Calculated properties

Formula & Space group & Case & Theory & Calculated energy band gap [eV] & expt. \\
\hline
Ta2Nb2FePt & Cmmm & 2 + 2 superlattice & HISS+SOC & 0.00 & - \\
IrCo$_{4}$ & I4/m, tetragonal & - & MS-B86bl & 0.00 & - \\
Zr2CuP2 & P63/mmc & - & HSE06 & 0.00 & - \\
Mn6O & P-31m & - & HSE06 & 0.00 & - \\
FeIr2Co & P4/mmm & - & PBEsol+DMFT & 0.00 & - \\
Zr$_{6}$PtPd & Pm$\bar{3}$, cubic & - & optB86b-vdW & 0.00 & - \\
MoCoIr$_{2}$ & P4/mmm, tetragonal & - & HSE06 & 0.00 & - \\
NbNiPt & Pmmn, orthorhombic & m/n superlattice, m = 2, n = 2 & LDA (VWN) & 0.00 & - \\
ZrVTe4 & P-3m1 & 1 + 1 superlattice & r²SCAN+rVV10 & 0.00 & - \\
wurtzite-derived Mg$_{2}$SbN$_{3}$ & - & - & PBE0 & 3.44 & - \\
CuAl$_{2}$Ru$_{2}$ & P2/c, monoclinic & m/n superlattice, m = 2, n = 2 & PBEsol & 0.00 & - \\
CsAuSe & Cmcm, orthorhombic & - & r²SCAN+D3(BJ) & 2.05 & - \\
MgPbP$_{2}$ & I$\bar{4}$2d, tetragonal & - & PBE0 & 1.73 & - \\
NbSeS & R3m, rhombohedral & m/n superlattice, m = 4, n = 4 & vdW-DF3-opt1 & 0.00 & - \\
ZrSiO$_{4}$ & I4$_{1}$/amd, tetragonal & - & ωB97X & 11.86 & band gap 6.5 eV (body-centred tetragonal, approximate experimental value) \\
OsRuAl4 & Pmc21 & 1 + 1 superlattice & LDA & 0.00 & - \\
HgGeBiSb & P-4 & 2 + 2 superlattice & BLYP & 0.00 & - \\
tetragonal BiOBr & - & - & rev-vdW-DF2+SOC & 1.87 & band gap 2.75 eV \\
Ag4PtAu & P-3m1 & 1 + 1 superlattice & LDA & 0.00 & - \\
tetragonal LaSeF & - & - & HSE06 & 1.96 & band gap 2.2 eV \\
BaSr2CaIr4 & Pm & 2 + 2 superlattice & PBEsol & 0.00 & - \\
Ce$_{2}$Se$_{2}$BrCl & P$\bar{4}$m2, tetragonal & m/n superlattice, m = 1, n = 1 & PBEsol & 0.00 & - \\
Re$_{2}$S$_{2}$TeSe & P$\bar{4}$m2, tetragonal & m/n superlattice, m = 2, n = 2 & TASK & 0.46 & - \\
V3Mo3Sn2 & R32 & 1 + 1 superlattice & HSEsol & 0.00 & - \\
Ba$_{2}$ZrTiO$_{6}$ & Cmcm, orthorhombic & m/n superlattice, m = 2, n = 2 & r²SCAN0 & 4.90 & Ba2ZrTiO6 (alloy, Pm-3m): band gap 3.3 eV (diffuse reflectance) \\
AuInGeSe$_{2}$S$_{2}$ & C2, monoclinic & m/n superlattice, m = 3, n = 3 & HSE06 & 1.59 & - \\
Ti$_{2}$GaC & R3m, rhombohedral & - & r²SCAN & 0.00 & - \\
AgLaPdPtAl$_{2}$ & P2/c, monoclinic & m/n superlattice, m = 2, n = 2 & optB88-vdW & 0.00 & - \\
Ba$_{2}$MoWO$_{8}$ & P2/c, monoclinic & m/n superlattice, m = 2, n = 2 & HSE06 & 5.75 & - \\
Ba2Co3Rh3Pb4 & P6/mmm & 2 + 2 superlattice & HSE06 & 0.00 & - \\
Ga$_{2}$RuIr & Fm$\bar{3}$m, cubic & - & TPSS & 0.00 & - \\
In$_{4}$P$_{2}$AsSb & I$\bar{4}$, tetragonal & - & rSCAN & 0.40 & - \\